Calculations on Al5CoLa [P4/mmm, tetragonal] (at 1.5 GPa) with hybrid DFT (HSE06) yield a min. optical phonon freq. at Γ (imag. as negative) of 142.0 cm⁻¹.

With PET-MAD-S 1.6 (machine-learned potential), we obtain for F6GeKLi [P312, trigonal] a min. optical phonon freq. at Γ (imag. as negative) of 94.42 cm⁻¹.

In the lab, CdIn2Te4 (I-4) at ambient pressure shows a thermal conductivity of 1.2 W/(m K) (300 K). With DFT (PBEsol), we obtain for defect chalcopyrite CdIn2Te4 (at 1 GPa) a min. optical phonon freq. at Γ (imag. as negative) of 44.54 cm⁻¹, a directionally averaged lattice thermal conductivity κ_L at 300 K of 1.992 W m-1 K-1, a lattice contribution to the thermal conductivity normal to the c axis at 300 K of 1.963 W m-1 K-1, a κ_L,c(300 K) of 2.048 W m-1 K-1 and an isotopically pure lattice thermal conductivity κ_pure at 300 K, averaged over x, y and z of 2.013 W m-1 K-1.

With hybrid DFT (HSE06), we obtain for AuCu4Hf [F-43m, cubic] (+1% biaxial strain in the (001) plane) a min. optical phonon freq. at Γ (imag. as negative) of 91.85 cm⁻¹.